1. SrHfSb2Te2 in P4mm, no. 99: r²SCAN volume 29 Å³/atom
2. tetragonal Bi2Pd, uniaxial strain ε = -3.6% along [110]: DFT-LDA volume 24 Å³/atom; vs experiment: unstrained Bi2Pd (I4/mmm): volume = 24.46 Å³/atom (diffraction)
3. MgCuPCl in Pmm2, +1.5% uniaxial strain along [100]: GGA-PBE volume 23 Å³/atom
4. Pt4GeSi3 in R3m: GGA-PBEsol volume 15 Å³/atom